AlB2-type hafnium diboride, +3% uniaxial strain along [11-20]
functional: PET-OMAD-S (machine-learned potential)
remark: without LO-TO splitting
highest zone-center phonon: 750 cm⁻¹

L12 VPt3, +1.5% uniaxial strain along [001]
functional: HSE
remark: without LO-TO splitting
highest zone-center phonon: 202 cm⁻¹

PdSn2 (No. 225)
functional: r²SCAN
remark: without LO-TO splitting
highest zone-center phonon: 138 cm⁻¹

Mo3N (No. 182), on the lattice of Ti3N
functional: HSE
remark: without LO-TO splitting
highest zone-center phonon: 570 cm⁻¹

SrNiSi (No. 129), -1% biaxial strain in the (001) plane
functional: GGA-PBEsol
remark: without LO-TO splitting
highest zone-center phonon: 365 cm⁻¹

Al4NAs3 (Amm2)
functional: HSE
remark: without LO-TO splitting
highest zone-center phonon: 561 cm⁻¹

Tl2Se5 (No. 87)
functional: PET-OMAD-S (machine-learned potential)
remark: without LO-TO splitting
highest zone-center phonon: 200 cm⁻¹

NiAu3In2 (No. 164)
functional: LDA
remark: without LO-TO splitting
highest zone-center phonon: 180 cm⁻¹

Mg2NF (No. 166)
functional: GGA-PBEsol
remark: without LO-TO splitting
highest zone-center phonon: 536 cm⁻¹

Ti3TaC2As2 (No. 156)
functional: PET-OMat-S (machine-learned potential)
remark: without LO-TO splitting
highest zone-center phonon: 603 cm⁻¹

Hf2ZrTiN2 (No. 38)
functional: GGA-PBEsol
remark: without LO-TO splitting
highest zone-center phonon: 584 cm⁻¹

B20 PtAl (P213), +1.6% biaxial strain in the (111) plane
functional: GGA-PBEsol
remark: without LO-TO splitting
highest zone-center phonon: 341 cm⁻¹

Hf4PtPd (No. 123)
functional: HSE
remark: without LO-TO splitting
highest zone-center phonon: 176 cm⁻¹

Fe5Pb (No. 164)
functional: PET-OMat-S (machine-learned potential)
remark: without LO-TO splitting
highest zone-center phonon: 244 cm⁻¹

SiO2 (silica) (No. 5), -1.6% biaxial strain in the (010) plane
functional: HISS
remark: without LO-TO splitting
highest zone-center phonon: 1269 cm⁻¹
expt.: unstrained SiO2 (rutile (stishovite), P42/mnm): highest zone-centre phonon 967 cm⁻¹ (Raman scattering)

Sr2ScRuO6 (Fm-3m), on the lattice of Ba2ScRuO6
functional: r²SCAN
remark: without LO-TO splitting
highest zone-center phonon: 763 cm⁻¹